Simulation summary

[GGA-PBE] GeSi5C2 (space group Pmm2), +1% biaxial strain in the (001) plane: density of states within about 0.2 eV of the Fermi level = 0.060 states/eV per atom, energy relative to the unstrained cell = 1.804 meV/atom, mean in-plane stress, positive in tension = 2.076 GPa
[GGA-PBEsol] Cu3Co (space group Pmmm), +3% biaxial strain parallel to (001): density of states within about 0.2 eV of the Fermi level = 0.932 states/eV per atom, mean Fermi velocity = 2.853 10⁵ m/s, spin polarisation near the Fermi level = -65.57 %, largest spin moment on one atom = 1.495 μB, mean in-plane stress, positive in tension = 9.108 GPa
[WC] TiVO4, sheet, -0.75% uniaxial strain in its plane, at right angles to a shortest lattice vector: density of states within about 0.2 eV of the Fermi level = 0.575 states/eV per atom, spin polarisation near the Fermi level = 99.99 %, largest spin moment on one atom = 0.761 μB
[GGA-PBEsol] Si2CGe (space group R3m): density of states within about 0.2 eV of the Fermi level = 0.215 states/eV per atom
[GGA-PBEsol] FeMnCaP2 (space group I-4m2), +2% equibiaxial strain in (001), other strain components zero: density of states within about 0.2 eV of the Fermi level = 0.805 states/eV per atom, energy relative to the unstrained cell = 11.40 meV/atom, mean in-plane stress, positive in tension = 6.335 GPa
[GGA-PBE] Heusler AlRu2Ta (space group Fm-3m), at 10 GPa: density of states within about 0.2 eV of the Fermi level = 0.035 states/eV per atom
[revPBE] AlNbB4 (space group Pmmm): density of states within about 0.2 eV of the Fermi level = 0.222 states/eV per atom
[rev-vdW-DF2] AlInNBr (space group R3m): density of states within about 0.2 eV of the Fermi level = 0.204 states/eV per atom, mean Fermi velocity = 5.342 10⁵ m/s
[DFT-LDA] Mo3TaCN (space group Cm), +2.25% equibiaxial strain in (001), other strain components zero: density of states within about 0.2 eV of the Fermi level = 0.600 states/eV per atom
[rev-vdW-DF2] TaSnSeTe3 (space group P3m1): density of states within about 0.2 eV of the Fermi level = 0.823 states/eV per atom
[WC] Zr4C3N (space group R-3m): density of states within about 0.2 eV of the Fermi level = 0.167 states/eV per atom
[GGA-PBE] Ba2FeWO6 (space group Fm-3m), +1% biaxial strain in the (001) plane: density of states within about 0.2 eV of the Fermi level = 0.236 states/eV per atom, spin polarisation near the Fermi level = -100 %, largest spin moment on one atom = 3.706 μB [experimental value: unstrained Ba2FeWO6 (I4/m): ordered moment = 3.49 μB (for Fe, 10 K, neutron powder diffraction)]
[r²SCAN+rVV10] Sn2S3Te (space group P3m1), in the unit cell of Mo2S3Te: density of states within about 0.2 eV of the Fermi level = 0.248 states/eV per atom
[DFT-LDA] Cu2Ge2Se3Te (space group Pm), in the unit cell of Sn2Ge2Se3Te: density of states within about 0.2 eV of the Fermi level = 0.530 states/eV per atom
[SCAN] Si2C3 (space group R3m): density of states within about 0.2 eV of the Fermi level = 0.142 states/eV per atom
[GGA-PBE] RbMnTe2 (space group I-4m2), +3% biaxial strain in the (100) plane, other dimensions held: density of states within about 0.2 eV of the Fermi level = 0.454 states/eV per atom, mean Fermi velocity = 3.472 10⁵ m/s, spin polarisation near the Fermi level = 99.99 %, largest spin moment on one atom = 3.807 μB, energy relative to the unstrained cell = 7.688 meV/atom, mean in-plane stress, positive in tension = 1.289 GPa
[r²SCAN+SOC] alpha-ditungsten carbide (space group P-3m1): density of states within about 0.2 eV of the Fermi level = 0.463 states/eV per atom, mean Fermi velocity = 6.842 10⁵ m/s, energy relative to the Pbcn structure = 78.97 meV/atom
[GGA-PBE] AuAg3 (space group Cmmm), in the unit cell of Ag3In: density of states within about 0.2 eV of the Fermi level = 0.286 states/eV per atom
[DFT-LDA] PtHfSSe3 (space group P3m1), applied [11-20]–[0001] shear of +1.5%: density of states within about 0.2 eV of the Fermi level = 0.138 states/eV per atom
[r²SCAN] MoNiP2 (space group P6_3/mmc): density of states within about 0.2 eV of the Fermi level = 0.277 states/eV per atom
[PBE+D3(BJ)] BaZrTe6 (space group Amm2), +1.5% biaxial strain in the (001) plane (remark: doubtful): density of states within about 0.2 eV of the Fermi level = 0.396 states/eV per atom
[GGA-PBEsol] NiPtFe2 (space group R-3m) (remark: doubtful): density of states within about 0.2 eV of the Fermi level = 0.884 states/eV per atom, spin polarisation near the Fermi level = -60.38 %
[GGA-PBEsol] anti-ThCr2Si2-type BiLa2O2: density of states within about 0.2 eV of the Fermi level = 0.156 states/eV per atom
[GGA-PBEsol] AlB4As5 (space group R3m): density of states within about 0.2 eV of the Fermi level = 0.053 states/eV per atom